Computed values

Cu2CoSiO5 (space group C2/m) by r2SCAN+U -> bulk modulus 122 GPa
Sr2Ca2P2O (space group I4/mmm, no. 139) by r²SCAN -> bulk modulus 61 GPa
Ti5Si4 (space group Pnma, no. 62) by r²SCAN -> bulk modulus 150 GPa
ordered Mg0.5Hg0.5S (space group Pmn2_1, no. 31) by r2SCAN+rVV10 -> bulk modulus 60 GPa
Ca2P2S6 (space group P2_1/c, no. 14) by r2SCAN+rVV10 -> bulk modulus 41 GPa
La2Mn3CuGe4 (space group P-4m2) by r²SCAN -> bulk modulus 84 GPa
ScZr2N3 (space group C2/m) by r²SCAN -> bulk modulus 247 GPa
ordered Sn0.25Ge0.5Si0.25 (space group I-42d, no. 122) by r²SCAN -> bulk modulus 68 GPa
HfTa3N6 (space group P2_1/m, no. 11) by r²SCAN -> bulk modulus 328 GPa
Ca2YMn3O9 (space group Pnma) by r2SCAN+U -> bulk modulus 187 GPa
Zr3Cu3O (space group Fd-3m, no. 227) by r²SCAN -> bulk modulus 155 GPa
La2O (space group P4/mmm, no. 123) by r²SCAN -> bulk modulus 74 GPa
alpha-TeO2 (space group P4_12_12, no. 92) by r²SCAN -> bulk modulus 40 GPa; vs expt.: bulk modulus = 48.7 GPa (single crystal, resonant ultrasound down to 10 K)
sulvanite (Cu3VS4) by r2SCAN+rVV10 -> bulk modulus 50 GPa
Sc3S2 (space group R-3m, no. 166) by r²SCAN -> bulk modulus 85 GPa
Rb2WO4 (space group C2/m, no. 12) by r²SCAN -> bulk modulus 29 GPa
TmMnO3 (space group Pnma) by r2SCAN+U -> bulk modulus 183 GPa
Mn2GaSi (space group I4mm) by r²SCAN -> bulk modulus 118 GPa
Mg2Sc3CrS8 (space group R-3m, no. 166) by r²SCAN -> bulk modulus 77 GPa
Be(OH)2 (space group P212121) by r²SCAN -> bulk modulus 57 GPa
CuBeGaSe3 (space group Cm, no. 8) by r2SCAN+rVV10 -> bulk modulus 75 GPa
LiCN (space group Pnma, no. 62) by r²SCAN -> bulk modulus 8 GPa
LiAl5S8 (space group F-43m, no. 216) by r²SCAN -> bulk modulus 83 GPa
Mn3Co4Al (space group I4/mmm) by r²SCAN -> bulk modulus 202 GPa
Sr4Fe3O10 (space group I4/mmm, no. 139) by r2SCAN+U -> bulk modulus 145 GPa
BaThN2 (space group R-3m, no. 166) by r²SCAN -> bulk modulus 117 GPa
LiPtAl2 (space group Fm-3m, no. 225) by GGA-PBEsol -> bulk modulus 134 GPa
Fe3Pt (space group Fm-3m, no. 225) by r²SCAN -> bulk modulus 199 GPa
Cu2MnI4 (space group I-42m, no. 121) by r²SCAN -> bulk modulus 22 GPa
Zr6ZnSn (space group Fm-3m, no. 225) by r²SCAN -> bulk modulus 102 GPa
Ru2Si (space group Pnma, no. 62) by r²SCAN -> bulk modulus 281 GPa
La2PbH2 (space group I4/mmm, no. 139) by r²SCAN -> bulk modulus 55 GPa